We ran PET-OMat-S (machine-learned potential) on rhombohedral cadmium zinc selenide (CdZn₆Se₇) [R3m] and found that its volume is 24.5 Å³ per atom.

When triclinic hafnium tantalum carbide (Hf₂Ta₇C₆) [P1] is calculated with r²SCAN, the volume is 13.1 Å³ per atom.

We ran r²SCAN on tetragonal gold copper sulfide (Au₃CuS₂) [I4₁/amd] and found that its volume is 20.1 Å³ per atom.

We ran rSCAN on hexagonal TiIrGa intermetallic [P6₃/mmc] and found that its volume is 14.7 Å³ per atom.

We ran HISS on InNiGaF6 [P312] and found that its volume is 16.1 Å³ per atom.

We ran MACE-MPA-0 (machine-learned potential) on rhombohedral yttrium copper aluminum germanide (YCuAl₄Ge₂) [R3̄m] and found that its volume is 19.1 Å³ per atom.

When ZrNbGaC [P3m1] is calculated with PBEsol, the volume is 15.2 Å³ per atom.

When trigonal MoV₂S₄Se₂ [P3m1] is calculated with r2SCAN+rVV10, the volume is 19.3 Å³ per atom.

As measured, unstrained Mn3B4 (Immm) has a volume of 8.24 Å³/atom (diffraction). We ran PBEsol on orthorhombic manganese boride (Mn₃B₄) [Immm] ((100) biaxial strain, ε = -2.4%) and found that its volume is 7.6 Å³ per atom.

We ran r²SCAN on rhombohedral ordered Hg₀.₅Cd₀.₅S₀.₅Te₀.₅ [R3m] and found that its volume is 30.5 Å³ per atom.

When tetragonal InAlAgLiS₄ [I4̄] is calculated with PBEsol, the volume is 21.5 Å³ per atom.

We ran PET-MAD-S 1.6 (machine-learned potential) on monoclinic francium sodium silver sulfide (Fr₄NaAg₃S₄) [C2/m] (P = 1 GPa) and found that its volume is 33.9 Å³ per atom.

When rhombohedral cadmium mercury zinc sulfide (Cd₃HgZn₃S₇) [R3m] is calculated with PET-OMat-S (machine-learned potential), the volume is 23.6 Å³ per atom.

We ran PBEsol on orthorhombic ordered Sn₀.₂₅Si₀.₇₅O₂ [Immm] and found that its volume is 8.9 Å³ per atom.

We ran r²SCAN on Ta2Nb4As3N3 [Cm] and found that its volume is 14.1 Å³ per atom.

When cubic Ni₃Au intermetallic [Pm3̄m] is calculated with EAM (force field), the volume is 12.4 Å³ per atom.

We ran r2SCAN+rVV10 on TiVS3Se [Pm] and found that its volume is 19.2 Å³ per atom.

Experiment gives TiSe2 (P-3m1) a volume of 21.60 Å³/atom (diffraction). We ran r²SCAN on TiSe2 [C2/m] and found that its volume is 25.7 Å³ per atom.

When triclinic Fe₈Pt₆CoPd intermetallic [P1̄] is calculated with r²SCAN, the volume is 13.6 Å³ per atom.

In the lab, YSi2 (P6/mmm) shows a volume of 17.53 Å³/atom (diffraction). We ran r²SCAN on orthorhombic yttrium silicide (YSi₂) [Cmcm] and found that its volume is 20.2 Å³ per atom.

When orthorhombic Cd₃GeS₃Te [Amm2] ((001) biaxial strain, ε = -4.5%) is calculated with HSE06, the volume is 26.0 Å³ per atom.

In the lab, AgSbTe2 (P4/mmm) shows a volume of 27.91 Å³/atom (293 K, diffraction). When AgSbTe2 [Cmmm] is calculated with PBEsol, the volume is 26.7 Å³ per atom.

When tetragonal ZrPd₅Ga intermetallic [P4/mmm] (uniaxially strained by +1% along [001]) is calculated with r2SCAN+SOC, the volume is 16.1 Å³ per atom.

When orthorhombic TiCuGa₂ intermetallic [Cmcm] is calculated with PET-MAD-S 1.6 (machine-learned potential), the volume is 14.7 Å³ per atom.